DFT results

When C15H18N2O2S (P-1, triclinic) is calculated with r2SCAN+rVV10, the atomic volume is 8.8 Å³/atom.
When Pb3Ge5Br16 (Cm, monoclinic) is calculated with r2SCAN+rVV10, the atomic volume is 32.9 Å³/atom.
When La2Pd2O5 (P42/m) is measured, the volume is 14.05 Å³/atom (diffraction). When La2Pd2O5 (P42/m) is calculated with DFT (r2SCAN), the atomic volume is 14.1 Å³/atom.
When calcium silver tantalum sulfide (CaAgTaS4) (Cmcm, orthorhombic) is calculated with r2SCAN+rVV10, the atomic volume is 24.8 Å³/atom.
When CsScP2Se3S4 (C2, monoclinic) is calculated with r2SCAN+rVV10, the atomic volume is 27.6 Å³/atom.
Experimentally, CuF2 (P21/c) has a volume of 11.57 Å³/atom (diffraction). We ran r2SCAN+U on copper difluoride (CuF2) (Pbcn, orthorhombic) and found that its atomic volume is 11.3 Å³/atom.
When CoTa3(PO4)6 (P1, triclinic) is calculated with r2SCAN+U, the atomic volume is 14.0 Å³/atom.
Experimentally, C6H7ClN4O2 (C2/c) has a volume of 10.18 Å³/atom (120 K, diffraction). We ran r2SCAN+rVV10 on C6H7ClN4O2 (C2/c, monoclinic) and found that its atomic volume is 9.7 Å³/atom.
When BaAg2In2 (Pnma) is calculated with DFT (r2SCAN), the atomic volume is 26.8 Å³/atom.
When intermetallic Zr5TiIr6 (C2/m, monoclinic) is calculated with DFT (r2SCAN), the atomic volume is 17.7 Å³/atom.
We ran DFT (r2SCAN) on RbGa(SeO3)(SeO4) (R-3m) and found that its atomic volume is 15.6 Å³/atom.
We ran r2SCAN+U+rVV10 on K3Mn2I2Cl5 (I4/mmm, tetragonal) and found that its atomic volume is 28.8 Å³/atom.
We ran r2SCAN+rVV10 on potassium osmium phosphide (KOsP) (P4/nmm, tetragonal) and found that its atomic volume is 27.3 Å³/atom.
When intermetallic V4Mo3Pt (P4/mmm, tetragonal) is calculated with DFT (r2SCAN), the atomic volume is 14.2 Å³/atom.
When Hf3Zr3FeAl2 (P-62m) is calculated with DFT (r2SCAN), the atomic volume is 19.8 Å³/atom.
We ran DFT (r2SCAN) on Au5GaSb (P4/mmm) and found that its atomic volume is 19.6 Å³/atom.
When intermetallic Sc4Ru2CuZn (R-3m, rhombohedral) is calculated with DFT (r2SCAN), the atomic volume is 16.9 Å³/atom.
We ran r2SCAN+U on Cr6(P3O10)(P2O7)2 (P21/m, monoclinic) and found that its atomic volume is 11.9 Å³/atom.
We ran DFT (r2SCAN) on intermetallic Hf2PdAl8 (P4/mmm, tetragonal) and found that its atomic volume is 16.9 Å³/atom.
We ran DFT (r2SCAN) on calcium iridium zinc carbide (Ca2IrZnC) (P4/mmm, tetragonal) and found that its atomic volume is 19.9 Å³/atom.
When In2VCl5 (Imm2) is calculated with r2SCAN+U+rVV10, the atomic volume is 29.6 Å³/atom.
When cesium lithium indium chloride (CsLiIn2Cl8) (R-3, rhombohedral) is calculated with r2SCAN+rVV10, the atomic volume is 27.3 Å³/atom.
When TaNb4Sb4 (I4/m) is calculated with DFT (r2SCAN), the atomic volume is 21.4 Å³/atom.
We ran DFT (r2SCAN) on intermetallic SrPtIn4 (Cmcm, orthorhombic) and found that its atomic volume is 24.6 Å³/atom.